Mn5O8 (C2/m): theory against experiment

Volume
- calculated, PBEsol: 9.983 Å³/atom
- calculated, r2SCAN+U+rVV10: 10.4 Å³/atom
- calculated, r2SCANh: 10.32 Å³/atom
- calculated, PBE: 10.49 Å³/atom
- calculated, r2SCAN: 10.3 Å³/atom
- calculated, r2SCAN+U: 10.51 Å³/atom
- calculated, PBE0: 10.42 Å³/atom
- calculated, HSE06: 10.42 Å³/atom
- calculated, r2SCAN+rVV10: 10.19 Å³/atom
- calculated, PBE+U: 11.1 Å³/atom
- experiment: 10.42 Å³/atom (diffraction)

Density
- calculated, r2SCAN+rVV10: 5.05 g/cm³
- calculated, r2SCANh: 4.99 g/cm³
- calculated, HSE06: 4.94 g/cm³
- calculated, PBE0: 4.94 g/cm³
- calculated, r2SCAN+U: 4.89 g/cm³
- calculated, r2SCAN: 5 g/cm³
- calculated, PBE+U: 4.63 g/cm³
- calculated, PBE: 4.9 g/cm³
- calculated, PBEsol: 5.141 g/cm³
- calculated, r2SCAN+U+rVV10: 4.94 g/cm³
- experiment: 4.85 g/cm³ (monoclinic, 293 K)